Calculated properties

[HSE06@PBE] CsYHgSe3 (space group Cmcm), -1% biaxial strain in the (001) plane: calculated energy gap = 2.3 eV [measured: unstrained CsYHgSe3 (orthorhombic, Cmcm): band gap = 2.54 eV (single crystal, (001) face, measured on (001) crystal face)]
[HSE06@PBE] h-WO3 (space group P6/mmm), +1% uniaxial strain along [11-20]: calculated energy gap = 2.2 eV [measured: WO3 (P6/mmm): band gap = 2.81 eV (nanostructure, UV-vis diffuse reflectance)]